Computed values

[vdW-DF3-opt2] SiTe in C2, +0.5% [100] uniaxial strain: calculated VBM–CBM gap = 0.3 eV; vs measured: unstrained SiTe (amorphous): optical gap 1.24 eV (mobility edge to mobility edge transition, pump-probe reflectivity)
[PET-MAD-S 1.6 (machine-learned potential)] Ca2LaInSi in I4mm: formation energy = -0.5 eV atom⁻¹
[OFR2] Sr₂PtCoSi₂ in P4̄m2: calculated VBM–CBM gap = 0.0 eV
[TASK] SnS2 in R-3m, at 4 GPa: harmonic mean of the directional hole effective masses = 0.576 m_e
[DFT (PBEsol)] Pd₇Ag in Fm3̄m: electronic density of states near the Fermi level (within about 0.2 eV) = 1.660 states/eV per atom, polycrystalline shear modulus in the Voigt-Reuss-Hill approximation = 54.92 GPa, Hill-averaged Young's modulus = 150.4 GPa, C11 = 233.0 GPa, C12 = 170.5 GPa, C44 = 80.11 GPa
[hybrid DFT (HSE06)] LaIrPtSi₂ in P4/nmm: calculated VBM–CBM gap = 0.0 eV
[DFT (PBEsol)] Ga₂Al₈P₄Sb₅As in C2: effective mass of electrons = 0.17 m_e
[BEEF-vdW] BiS in C2/m, under 3 GPa pressure: electronic density of states near the Fermi level (within about 0.4 eV) = 0.392 states/eV per atom
[DFT (PBEsol)] ScAu₂Ga₇ in I4/mmm: electronic density of states near the Fermi level (within about 0.2 eV) = 0.315 states/eV per atom
[HSE12s] SrPbO₃ in I4/mcm: atomic volume = 14 Å3/atom; vs measured: SrPbO3 (Pnma): volume 14.54 Å³/atom (diffraction)
[hybrid DFT (HSE06)] HgSnBi₂ in Fm3̄m: atomic volume = 28 Å3/atom
[DFT (r2SCAN)] RbKAuP in P21/m: formation energy = -0.6 eV atom⁻¹
[hybrid DFT (HSE06)] Co₃Pd₂Ge₃ in P3m1: magnetic moment = 0.6 Bohr magnetons per atom
[TM] YCuO₃ in Pm3̄m: calculated VBM–CBM gap = 0.0 eV
[DFT (r2SCAN)] FeCo₂B₄ in Immm: formation energy = -0.2 eV atom⁻¹
[MACE-MPA-0 (machine-learned potential)] MnCoZn4 in Immm, on the lattice of MnRuZn4: polycrystalline shear modulus in the Voigt-Reuss-Hill approximation = 45.51 GPa, Hill-averaged Young's modulus = 116.5 GPa, Poisson's ratio (Hill) = 0.280, polycrystalline longitudinal sound velocity = 4.485 km/s, transverse elastic wave velocity in the polycrystal = 2.479 km/s, elastic-constant Debye temperature T_D = 340.9 K
[optB88-vdW] Mo in Pm-3n: electronic density of states near the Fermi level (within about 0.2 eV) = 0.639 states/eV per atom
[DFT (PBEsol)] Ti₂Cu₂Co₂ZnAl in P4̄m2: K_0 = 172 GPa
[DFT (PBEsol)] Lu₂Si₂O₇ in Fd3̄m, cell parameters taken from Sc₂Si₂O₇: effective mass of electrons = 1.06 m_e
[PET-MAD-S 1.6 (machine-learned potential)] Cu₄Al₃ in R3: polycrystalline shear modulus in the Voigt-Reuss-Hill approximation = 30.39 GPa, Hill-averaged Young's modulus = 83.80 GPa, structural energy difference relative to the Immm form = 28.77 meV atom⁻¹, Poisson's ratio (Hill) = 0.379, polycrystalline longitudinal sound velocity = 5.024 km/s, transverse elastic wave velocity in the polycrystal = 2.219 km/s
[r²SCAN+rVV10] TiVCSi in P3̄m1: electronic density of states near the Fermi level (within about 0.2 eV) = 0.420 states/eV per atom
[DFT-LDA] Se₂Br in C2/m: atomic volume = 26 Å3/atom
[DFT (r2SCAN)] gamma-MoC in P6̄m2, +1.8% [0001]/[112̄0] shear strain: calculated VBM–CBM gap = 0.0 eV; vs measured: unstrained MoC (phase not stated): band gap 0 eV (a metal, no gap)
[DFT (PBEsol)] In₈Al₂P₈BiSb in Pm: atomic volume = 26 Å3/atom